Simulation summary

crystal & symmetry & case & expt. & method & result \\
\hline
γ-Nb4N3 & I4/mmm & Au substituting for Nb (5-fold site), 1 in 20 & - & r²SCAN & lattice constant a 4.424 Å; lattice constant c 8.611 Å; mean distance from the doped site to its 5 nearest neighbours 2.555 Å; change in volume per atom 1.222 % \\
W₂MoVO₈ & Cmmm, orthorhombic & - & - & r²SCAN & lattice constant a 6.659 Å; lattice constant b 6.835 Å; lattice constant c 5.801 Å; density 8.082 g/cm³; mean distance to the nearest neighbour 1.958 Å; shortest distance between two atoms 1.925 Å \\
WTi₂O₆ & C222, orthorhombic & Nb_W defect, site fraction 1/4 & - & r²SCAN & lattice constant a 5.740 Å; lattice constant b 10.10 Å; lattice constant c 6.494 Å; mean distance from the doped site to its 4 nearest neighbours 1.859 Å; change in volume per atom 0.210 % \\
FrRb₂Au₃Bi₂ & R3̄m, rhombohedral & Ge_Bi defect, site fraction 1/8 & - & r²SCAN & lattice constant a 6.639 Å; lattice constant c 22.45 Å; mean distance from the doped site to its 3 nearest neighbours 2.461 Å; change in volume per atom -1.183 % \\
scrutinyite (plumbic oxide) & - & - & a = 4.947, b = 5.951, c = 5.497 Å (diffraction, on the paper's own axes) & r²SCAN & lattice constant a 5.045 Å; lattice constant b 5.949 Å; lattice constant c 5.479 Å \\
Sn3Si5 & P3m1 & - & - & r²SCAN & lattice constant a 4.095 Å; lattice constant c 13.80 Å \\
CrCo3 & Pm-3m & W substituting for Cr, 1 in 8 & - & GGA-PBEsol & lattice constant a 3.459 Å; mean distance from the doped site to its 12 nearest neighbours 2.488 Å; change in volume per atom 1.201 % \\
Fe₅Ni₇ & C2/m, monoclinic & - & - & GGA-PBEsol & lattice constant a 10.50 Å; lattice constant b 3.473 Å; lattice constant c 7.072 Å; density 8.885 g/cm³; mean distance to the nearest neighbour 2.446 Å; β of the conventional cell 90.62 ° \\
LaIr₂O₆ & P3̄1m, trigonal & - & - & r²SCAN & lattice constant a 5.284 Å; lattice constant c 5.103 Å; density 8.334 g/cm³; mean distance to the nearest neighbour 2.042 Å; mean distance from Ir to its 6 nearest neighbours 1.992 Å \\
strontium orthovanadate (Sr₃V₂O₈) & R3̄m, rhombohedral & - & a = 5.62, c = 20.113 Å (powder, 295 K, X-ray diffraction) & r²SCAN & lattice constant a 5.618 Å; lattice constant c 20.16 Å \\
Sc₂CuSe₄ & I4₁/amd, tetragonal & Br_Se defect, site fraction 1/16 & - & r²SCAN & lattice constant a 7.712 Å; lattice constant c 10.93 Å; mean distance from the doped site to its 4 nearest neighbours 2.802 Å; change in volume per atom 0.861 % \\
Ga₈P₂As₃Sb₃ & Pm, monoclinic & Sn_Ga defect (site 1 of 8), site fraction 1/16 & - & r²SCAN & lattice constant a 8.276 Å; lattice constant b 4.132 Å; lattice constant c 11.64 Å; mean distance from the doped site to its 4 nearest neighbours 2.687 Å; change in volume per atom 2.317 % \\
TiNiAl₅ & P4/mmm, tetragonal & - & - & r²SCAN & lattice constant a 4.048 Å; lattice constant c 6.497 Å \\
Hf₆RuIn₂ & P6̄2m, hexagonal & - & - & r²SCAN & lattice constant a 8.133 Å; lattice constant c 3.333 Å \\
Ba₂Ca₂PBiO & I4mm, tetragonal & Rb_Ba defect (6-fold site), site fraction 1/10 & - & r²SCAN & lattice constant a 4.774 Å; lattice constant c 17.69 Å; mean distance from the doped site to its 6 nearest neighbours 3.561 Å; change in volume per atom 0.287 % \\
Nb₂Se & - & 2D sheet & - & r²SCAN & lattice constant a 3.393 Å; height between the outermost atoms 7.185 Å \\